Computed values

crystal	symmetry	system	theory	atomic volume [A^3/atom]	experiment
Sc2NiRuGa2	Pmma	1 + 1 superlattice	r²SCAN+rVV10	15.6	-
Mo1 S6 Se2 Sn1 Ta2	Pm	periodic 2/2 multilayer	r²SCAN+rVV10	21.1	-
Cr3 Fe3 N2	P321	periodic 1/1 multilayer	MACE-MPA-0 (machine-learned potential)	9.6	-
B1 C1 Ru1	Pmm2	periodic 1/1 multilayer	TM	8.7	-
Cu1 Ga2 Hf4 Zn1	R-3m	-	DFT (PBEsol)	17.3	-
ordered Sr₀.₅Ca₀.₅AgAs₀.₅P₀.₅	P3m1	periodic 1/1 multilayer	DFT (PBEsol)	22.1	-
Al1 Pd2 Sn1	Pmc2₁	periodic 1/1 multilayer	DFT (PBEsol)	17.2	-
L12 TiIr3	Pm-3m	-	SevenNet-l3i5 (machine-learned potential)	14.6	volume 14.21 Å³/atom (diffraction)